Calculated properties

Calculations on RuCo2NiSi8 (space group Cm) (under +0.75% shear between [010] and [001]) with GGA-PBE yield a theoretical E_gap of 0.00 eV.

When unstrained BaTiO3 (Amm2) is measured, the volume is 12.87 Å³/atom (diffraction). With GGA-PBE, we obtain for BaTiO3 (barium titanate) (space group Amm2) (-4.5% biaxial strain parallel to (010)) a mean atomic volume of 12.6 Å³/atom.

Calculations on ordered CdSe0.375Te0.625 (space group Pm) (-2.4% uniaxial deformation along [010]) with r²SCAN yield a mean atomic volume of 32.5 Å³/atom.

Calculations on LiTaP3O10H (space group C2) with r²SCAN yield a theoretical lowest direct band-gap energy E_dir of 0.769 eV.

With LDA, we obtain for breithauptite (NiSb) (space group P63/mmc) (-2% uniaxial strain along [0001]) (remark: without LO-TO splitting) a top zone-centre optical mode of 289 cm-1.

With GGA-PBEsol, we obtain for Ga2AlN3 (space group Cm) a mean atomic volume of 11.1 Å³/atom.

With GFN1-xTB (tight binding), we obtain for IrNi3Si4 (space group Cc) (+1.6% [001] uniaxial strain, lateral dimensions fixed) an E_strain of 2.205 meV per atom and a uniaxial tensile stress (negative in compression) of 2.555 GPa.

With r²SCAN, we obtain for TiVO3 (space group R3c) (+2% biaxial strain parallel to (10-10)) a unit-cell edge length c of 14.32 angstrom, a D_calc of 4.652 g/cm^3, a ⟨dNN⟩ of 1.958 angstrom, a shortest O–neighbor distance in the first coordination shell of 1.930 angstrom, a longest O–neighbour distance in the first coordination sphere of 2.137 angstrom and an ε⊥ (normal to the (10-10) plane) of -1.960 %.